Hg$_{2}$MgSeTe$_{2}$ (space group P3m1, #156), +0.75% shear strain between [0001] and [11-20] by LDA → tangential stress 0.090 GPa
AgSbSe$_{2}$ (space group P3m1, #156), at 6 GPa by PBEsol → theoretical bandgap 0.21 eV [experiment: AgSbSe2 (Fm-3m) at ambient pressure: band gap = 0.58 eV (298 K)]
B1 InN by PBE → V/N 12.9 Å³ per atom [experiment: InN (P63mc): volume = 15.39 Å³/atom (diffraction)]
Ti$_{3}$Hf$_{4}$N$_{7}$ (space group C2/m, #12), +2% uniaxial strain along [010] by r2SCAN → density of states N(E) averaged over approximately E$_{F}$ ± 0.4 eV 0.379 states/eV per atom, elastic strain energy 5.543 meV per atom, tension-positive uniaxial stress 8.054 GPa
Zr$_{2}$BaSrO$_{6}$ (space group P4/mmm, #123) by LDA → theoretical minimum direct band gap 3.431 eV
Pu2C3-type Y$_{2}$C$_{3}$ by r2SCAN → V/N 14.0 Å³ per atom
CrAu4 (space group I4/m), +0.5% uniaxial strain along [100] by MACE-MPA-0 (machine-learned potential) → elastic strain energy 0.098 meV per atom, tension-positive uniaxial stress 0.360 GPa
SnPbS$_{3}$ (space group R3m, #160), +0.8% biaxial strain in the (0001) plane by PBE (remark: doubtful: the average over energy may be far from the value at the Fermi level itself, and can even change the other way) → density of states N(E) averaged over approximately E$_{F}$ ± 0.2 eV 0.162 states/eV per atom
CrTl$_{5}$O$_{4}$ (space group Pmmn, #59) by PBE+U → net magnetization 0.00 μB/atom
Sn$_{2}$CGe (space group P3m1, #156), -1% uniaxial strain along [0001] by r2SCAN → density of states N(E) averaged over approximately E$_{F}$ ± 0.2 eV 0.165 states/eV per atom, Fermi velocity averaged over the Fermi surface 3.947 10⁵ m/s
WSnO$_{5}$ (space group Pm, #6) by RPBE (remark: doubtful: it includes the strain energy of another functional's geometry) → enthalpy of formation -1.61 eV atom⁻¹
lautite (CuAsS) (space group Pnma) by SevenNet-l3i5 (machine-learned potential) → V/N 19.9 Å³ per atom [experiment: volume = 19.37 Å³/atom (diffraction)]
AuLiO$_{2}$ (space group C2/c, #15) by PBEsol → enthalpy of formation -0.95 eV atom⁻¹
SnZrSe$_{4}$, two-dimensional crystal, +2.4% uniaxial strain in its plane, at right angles to a shortest lattice vector by PET-MAD-S 1.6 (machine-learned potential) → elastic strain energy 3.856 meV per atom, uniaxial stress as force per unit width (positive for tension) 1.208 N/m
GaS (space group P-6m2, #187), +1.5% biaxial strain in the (0001) plane by PBE+D3(BJ) → elastic strain energy 3.655 meV per atom, mean in-plane stress σ$_{∥}$ (positive = tensile) 1.913 GPa
Pd$_{3}$IrSi$_{4}$ (space group Pm, #6), -1.5% uniaxial strain along [001] by PBE → theoretical bandgap 0.00 eV
Cd$_{2}$SSe (space group R3m, #160) by PBE+D3 → K$_{0}$ 57 GPa
Ga$_{8}$Te$_{2}$Se$_{3}$S$_{3}$ (space group Cm, #8) by PET-OMat-S+D3(BJ) (machine-learned potential) → enthalpy of formation -0.52 eV atom⁻¹
Ni$_{7}$Co$_{2}$Fe$_{3}$ (space group P-4m2, #115), +2.4% biaxial strain in the (001) plane by PW91 → net magnetization 1.35 μB/atom
Bi$_{2}$AlGa (space group P3m1, #156), +1% biaxial strain in the (0001) plane by PBEsol+D3(BJ) → theoretical bandgap 0.00 eV
ZrTiCa$_{2}$O$_{6}$ (space group P4/mmm, #123) by PBE → V/N 12.9 Å³ per atom
HgCdSe$_{2}$ (space group P-4m2, #115), -4.5% biaxial strain in the (001) plane by PET-OMat-S (machine-learned potential) → elastic strain energy 15.98 meV per atom, mean in-plane stress σ$_{∥}$ (positive = tensile) -1.933 GPa
NbTaC$_{2}$ (space group R-3m, #166), +0.75% biaxial strain in the (0001) plane by PBE → density of states N(E) averaged over approximately E$_{F}$ ± 0.2 eV 0.330 states/eV per atom, Fermi velocity averaged over the Fermi surface 7.534 10⁵ m/s
TiTa$_{2}$Si$_{6}$ (space group C222, #21) by PBE → enthalpy of formation -0.52 eV atom⁻¹
GaIn$_{3}$Te$_{2}$Se$_{2}$ (space group F222, #22), +1.5% biaxial strain in the (010) plane by PBE → V/N 31.0 Å³ per atom
ZnCa$_{4}$O$_{5}$ (space group I4/m, #87) by PBE (remark: doubtful) → harmonic average of the effective mass of holes over crystal directions 2.353 m₀
PbNiRbO$_{4}$ (space group Pnma, #62) by PBE+U → lattice parameter along the a axis 7.839 Å, cell parameter along the b axis 6.479 Å, length of lattice vector c 9.779 Å
Cs$_{2}$O$_{6}$BrCl (space group Cm, #8) by r2SCAN → theoretical bandgap 4.46 eV
Pt$_{7}$Sb (space group Fm-3m, #225) by r2SCAN+SOC → enthalpy of formation -0.07 eV atom⁻¹
NbSr$_{3}$LiO$_{6}$ (space group R-3c, #167) by SevenNet-l3i5 (machine-learned potential) → arithmetic mean of the Voigt and Reuss shear moduli 45.37 GPa, isotropic Young's modulus in the Voigt–Reuss–Hill (VRH) scheme 116.5 GPa, second-order elastic constant C$_{11}$ 161.6 GPa, second-order elastic constant C$_{12}$ 74.83 GPa, second-order elastic constant C$_{13}$ 43.42 GPa, second-order elastic constant C$_{33}$ 165.2 GPa
ZrO$_{2}$ (space group Pca2$_{1}$, #29), -3.6% biaxial strain in the (100) plane, other dimensions held by PBE → elastic strain energy 44.50 meV per atom, mean in-plane stress σ$_{∥}$ (positive = tensile) -17.12 GPa
SnTiN2 (space group R-3m), at 10 GPa by PBEsol → lattice parameter along the a axis 3.032 Å, length of lattice vector c 17.20 Å, volumetric mass density 7.078 g cm⁻³, ⟨d$_{NN}$⟩ 2.174 Å, d$_{min}$(Sn–first shell) 2.481 Å, maximum first-shell Sn–neighbour separation r$_{max}$ 2.481 Å